Calculated properties

InSbTe₃ (space group Cc, No. 9); HSE06@PBE; theoretical band-gap energy: 1.08 eV
In8P7As (space group R3), -3.6% uniaxial strain along [0001]; PBE+D4; E(ε) − E(0): 8.480 meV atom⁻¹; σ (uniaxial, tension positive): -3.123 GPa
CdGa2SnSb4 (space group Cm), on the lattice of CdAl2SnSb4; PBEsol; average distance from each atom to its closest neighbor: 2.693 Å; ⟨dNN⟩ (Ga site, 4-fold coordination): 2.694 Å
AgFeMnO₄ (space group Pnma, No. 62); PBE+U; formation energy per atom: -1.30 eV atom⁻¹
TiTaCN (space group R3m), at 4 GPa; PBE; theoretical band-gap energy: 0.00 eV
FeCoPt3Ni3 (space group Pmm2); PBE; density of states within about 0.2 eV of the Fermi energy: 1.203 states/eV per atom; spin polarization P close to the Fermi level: -69.10 %; largest atomic spin magnetic moment: 3.051 μ_B
TaNbO₅ (space group Pm, No. 6), (010) plane strained biaxially by -1%; LDA; theoretical lowest direct bandgap: 2.190 eV
CdZn₅S₅Se (space group P3m1, No. 156); MACE-MPA-0 (machine-learned potential); formation energy per atom: -0.75 eV atom⁻¹
BaPbPdO₃ (space group Imm2, No. 44), under 2.5 GPa; PET-OMat-S (machine-learned potential); mean atomic volume: 16.7 Å³/atom
Pb₃Si₃N₈ (space group P6̄, No. 174); MACE-MPA-0 (machine-learned potential); modulus of rigidity (Hill average): 34.08 GPa; isotropic Young's modulus in the Voigt–Reuss–Hill (VRH) scheme: 87.06 GPa; elastic modulus C11: 100.6 GPa; elastic modulus C12: 49.21 GPa; elastic modulus C13: 27.75 GPa; elastic modulus C33: 185.7 GPa
Li₂TaOsSe₆ (space group R3, No. 146); PBEsol; formation energy per atom: -0.49 eV atom⁻¹
Fe₂Co₂N (space group P4/mmm, No. 123), (001) plane strained biaxially by +1.6%; PBE; cell length a: 3.847 Å; lattice parameter c: 3.648 Å; calculated density: 7.492 g/cm3; average distance from each atom to its closest neighbor: 2.029 Å; minimum distance from N to its nearest neighbors: 1.824 Å; maximum first-shell N–neighbour separation r_max: 1.923 Å
CdHgSe₂ (space group P4̄m2, No. 115); PBEsol; mean atomic volume: 29.1 Å³/atom
Cd₂AsCl (space group P6̄m2, No. 187); r2SCAN; mean atomic volume: 24.2 Å³/atom
In₄TeSeS₂ (space group P3m1, No. 156); MACE-MPA-0+D3(BJ) (machine-learned potential); incompressibility: 30 GPa
Al₂TaNbO₈ (space group Cm, No. 8), (001) plane strained biaxially by -3%; LDA (remark: doubtful); electron effective mass m*: 3.30 m₀
MgAl₂CGe (space group P3m1, No. 156); BLYP; mean atomic volume: 16.7 Å³/atom
stumpflite (PtSb); LDA (VWN); density of states within about 0.2 eV of the Fermi energy: 0.480 states/eV per atom; mean magnitude of the group velocity on the Fermi surface: 7.493 10⁵ m/s
MoSTe (space group R3m, No. 160); rev-vdW-DF2; mean atomic volume: 21.5 Å³/atom
TaMo₃S₇Te (space group Cm, No. 8); r2SCAN+rVV10 (remark: doubtful: it includes the strain energy of another functional's geometry); formation energy per atom: -1.00 eV atom⁻¹
Rb₄Br₃Cl (space group Pm3̄m, No. 221); PET-OMAD-S (machine-learned potential); modulus of rigidity (Hill average): 7.36 GPa; isotropic Young's modulus in the Voigt–Reuss–Hill (VRH) scheme: 18.93 GPa; elastic modulus C11: 34.16 GPa; elastic modulus C12: 4.97 GPa; elastic modulus C44: 4.48 GPa
D03 Fe3Ga (space group Fm-3m); PBEsol; calculated density: 8.520 g/cm3; average distance from each atom to its closest neighbor: 2.467 Å; cell length a: 5.698 Å; ⟨dNN⟩ (Ga site, 8-fold coordination): 2.467 Å [expt.: a = 5.812 Å]
BaPbSn₂O₆ (space group P4/mmm, No. 123); MACE-MPA-0 (machine-learned potential); modulus of rigidity (Hill average): 79.00 GPa; isotropic Young's modulus in the Voigt–Reuss–Hill (VRH) scheme: 198.8 GPa; elastic modulus C11: 241.8 GPa; elastic modulus C12: 85.83 GPa; elastic modulus C13: 82.46 GPa; elastic modulus C33: 248.3 GPa
W7Mo (space group C2/m), +1.5% biaxial strain in the (001) plane; EAM (force field); E(ε) − E(0): 11.95 meV atom⁻¹; average in-plane stress (tensile positive): 7.894 GPa